First-principles data

monoclinic ordered GeBiTe0.5Se2.5 in Cm
functional: r²SCAN+D3(BJ)
harmonic mean of the directional hole effective masses: 0.421 mₑ
maximum phonon frequency at Γ (simulation cell): 317.6 cm⁻¹
ΔE_mix vs. P-31m GeBiTe3 and P-31m GeBiSe3: 3.339 meV atom⁻¹

monoclinic InGa2S2Se in Cm
functional: rev-vdW-DF2
harmonic mean of the directional hole effective masses: 0.673 mₑ

rhombohedral FrFeF6 in R-3
functional: r2SCAN meta-GGA
remark: doubtful
harmonic mean of the directional hole effective masses: 8.382 mₑ

monoclinic K3Sc3Te5Se in Cm
functional: r2SCAN meta-GGA
harmonic mean of the directional hole effective masses: 0.337 mₑ
maximum phonon frequency at Γ (simulation cell): 245.8 cm⁻¹
ΔE_mix vs. R-3m KScSe2 and R-3m KScTe2: 9.343 meV atom⁻¹

hexagonal rubidium cadmium chloride (RbCdCl3) in P63/mmc
functional: r²SCAN-L
remark: doubtful
harmonic mean of the directional hole effective masses: 1.251 mₑ

trigonal ordered Mg0.5Zn0.5MoN2 in P-3m1
functional: optB88-vdW
harmonic mean of the directional hole effective masses: 0.694 mₑ

monoclinic GaAlBiSb in Cc
functional: r²SCAN+rVV10
harmonic mean of the directional hole effective masses: 0.048 mₑ
ΔE_mix vs. I-42d GaAlBi2 and I-42d GaAlSb2: 3.689 meV atom⁻¹

tetragonal Ba2ScAuO4 in P4/mmm
functional: r2SCAN meta-GGA
harmonic mean of the directional hole effective masses: 0.993 mₑ

tetragonal Bi3O4I in P4/mmm
functional: r2SCAN meta-GGA
harmonic mean of the directional hole effective masses: 1.648 mₑ

monoclinic SrCdH2O2F2 in Pm
functional: r2SCAN meta-GGA
remark: doubtful
harmonic mean of the directional hole effective masses: 2.873 mₑ

triclinic Ba2CaB2Te2Se4 in P-1
functional: HLE16
harmonic mean of the directional hole effective masses: 0.756 mₑ

triclinic Ca2Bi2O7 in P-1
functional: PBEsol+U
remark: doubtful
harmonic mean of the directional hole effective masses: 3.231 mₑ

cubic CsLiSeO4 in F-43m
functional: LAK
remark: doubtful
harmonic mean of the directional hole effective masses: 2.704 mₑ

SiZr2TiO8 in Cmm2
functional: SCAN
harmonic mean of the directional hole effective masses: 2.332 mₑ

monoclinic SrMg4S5 in C2/m
functional: DFT (PBEsol)
harmonic mean of the directional hole effective masses: 0.497 mₑ

tetragonal Ca3BeN2O in P4/mmm
functional: rMGGAC
harmonic mean of the directional hole effective masses: 0.743 mₑ

half-Heusler titanium cobalt antimonide in F-43m
functional: DFT (PBEsol)
remark: doubtful
harmonic mean of the directional hole effective masses: 0.761 mₑ
measured: hole mass 1.9 m_e (half-Heusler C1b, single crystal, heavy holes, ARPES)

YNbO4 in Cmmm
functional: DFT (PBEsol)
harmonic mean of the directional hole effective masses: 2.267 mₑ
shear modulus (VRH average): 77.03 GPa
Hill Young's modulus E_H: 202.5 GPa
polycrystalline Poisson's ratio ν (Hill average): 0.314
isotropic aggregate V_P: 7.397 km/s

monoclinic LiAg2NbSe2S2 in P2
functional: DFT (PBEsol)
remark: doubtful
harmonic mean of the directional hole effective masses: 0.756 mₑ

rhombohedral Pb7Se4Te3 in R3m
functional: r2SCAN meta-GGA
remark: doubtful
harmonic mean of the directional hole effective masses: 0.151 mₑ

monoclinic YSc2In2N5 in Cm
functional: r²SCAN+D3(BJ)
harmonic mean of the directional hole effective masses: 0.560 mₑ

tetragonal BeCdSn2As4 in I-42m
functional: r2SCAN meta-GGA
harmonic mean of the directional hole effective masses: 0.081 mₑ

MgCu2O4 in Pmna
functional: DFT (PBEsol)
remark: doubtful: two programs disagree under PBEsol
harmonic mean of the directional hole effective masses: 1.726 mₑ

cubic ZrAuGa in F-43m
functional: PBEsol+SOC
remark: doubtful
harmonic mean of the directional hole effective masses: 0.225 mₑ